{"compound": "AlMg2AgSe4", "space_group": "No. 121", "method": "DFT-r2SCAN", "volume [A^3/atom]": 25.4}
{"compound": "Ag3Hf2F14", "space_group": "P-1", "method": "DFT-r2SCAN", "bulk modulus K [GPa]": 38}
{"compound": "Sm2MgRh2", "space_group": "Immm", "method": "DFT-r2SCAN", "E_f [eV per atom]": -0.70}
{"compound": "BaSr2MgSi2O8", "space_group": "P-3m1", "method": "DFT-HSE06", "calculated E_g^dir [eV]": 6.83, "calculated energy gap including spin-orbit interaction [eV]": 6.66}
{"compound": "ZnK2Te2", "space_group": "No. 72", "method": "r2SCAN+rVV10", "bulk modulus K [GPa]": 21}
{"compound": "ordered Ge0.75Si0.25Te", "space_group": "No. 221", "system": "(210)-oriented surface", "method": "r2SCAN+rVV10", "E_surf [J m⁻²]": 0.43}
{"compound": "ThFe3Al2", "space_group": "Cmmm", "method": "DFT-r2SCAN", "magnetic moment per atom [μ_B/atom]": 1.20}
{"compound": "Ni6O7", "space_group": "P-1", "method": "DFT-r2SCAN", "E_f [eV per atom]": -1.10}
{"compound": "Ca2Sr2As2O", "space_group": "No. 139", "method": "r2SCAN+rVV10", "elastic shear modulus [GPa]": 44, "Young's modulus (Y) [GPa]": 106}
{"compound": "ZnNi3Ti2", "space_group": "No. 164", "method": "DFT-PBEsol", "magnetic moment per atom [μ_B/atom]": 0.00}
{"compound": "Rh5V2Si", "space_group": "No. 55", "system": "(041)-oriented surface", "method": "DFT-r2SCAN", "E_surf [J m⁻²]": 2.12}
{"compound": "GaNaP", "space_group": "No. 12", "method": "DFT-r2SCAN", "volume [A^3/atom]": 21.3}
{"compound": "Fe3Co4Ge2", "space_group": "P-3m1", "method": "DFT-r2SCAN", "density ρ [g/cc]": 8.74, "formation energy ΔE_cp relative to the most competing phases [meV/atom]": 34, "E_coh per atom [eV per atom]": 4.67, "density of states at the Fermi energy [per eV per atom]": 0.53}
{"compound": "β-Ca3N2", "system": "(0001)-oriented surface", "method": "DFT-r2SCAN", "E_surf [J m⁻²]": 0.86}
{"compound": "CoFe6", "space_group": "No. 166", "method": "DFT-r2SCAN", "calculated electronic band gap [eV]": 0.00}
{"compound": "kagome SnFe", "measured": "band gap 0 eV (metallic, no gap)", "method": "r2SCAN+DMFT at 600 K with a fixed double counting, paramagnetic", "calculated paramagnetic-phase band gap from dynamical mean-field theory [eV]": 0.0, "largest instantaneous local magnetic moment along one axis from DMFT [μ_B]": 2.19, "long-time local moment from DMFT [μ_B]": 1.53}